Calculated properties

Compound; Space group; Case; Functional; Remark; Result; observed
HfSc3N4; #221; uniaxial [001] strain of +3%; MACE-MPA-0 (machine-learned potential); -; volume per atom 11.6 Å^3/atom; -
BeTiCTe; #160; -; LDA; doubtful: it includes the strain energy of another functional's geometry; formation energy from the elements 0.29 eV per atom; -
TiSi; #65; uniaxial [001] strain of +0.8%; PET-MAD-S 1.6 (machine-learned potential); -; volume per atom 14.5 Å^3/atom; -
SnPb3Se4; Cmmm; +1.5% biaxial strain in the (001) plane; GFN1-xTB (tight binding); -; volume per atom 25.4 Å^3/atom; -
Sr2TiPbO6; #225; -; LAK; -; calculated smallest valence-to-conduction band gap at the same k-point 2.490 eV; -
RbCuO; I4/mmm; started as I-4m2; PBEsol; -; volume per atom 21.4 Å^3/atom; volume 22.04 Å³/atom (diffraction)
Ba2Ag2PSb; #187; cell parameters taken from Ba2Ag2PAs; MS2; doubtful; N(E) within ~0.2 eV of EF 0.115 states/eV per atom; -
Ta3Ni4; #148; -; r²SCAN; -; volume per atom 13.7 Å^3/atom; -
LiRh4Au2Cd; Pmmm; -; LDA; -; N(E) within ~0.2 eV of EF 1.446 states/eV per atom; -
Sc2In3Al3N8; #35; applied [100]–[001] shear of +1.5%; PBE; -; "E(ε) − E(0) 0.798 meV per atom; shear stress τ 1.267 GPa"; -
WMoS2Se2; #187; biaxial ε∥ = +1.2%, (0001) plane; GFN1-xTB (tight binding); doubtful: it relaxed to a cell whose proportions differ from the given one's by over 8%; "E(ε) − E(0) 3.087 meV per atom; mean in-plane stress (negative in compression) 2.240 GPa"; -
NaH6SeO6F; #146; -; PBE; -; formation energy from the elements -1.07 eV per atom; -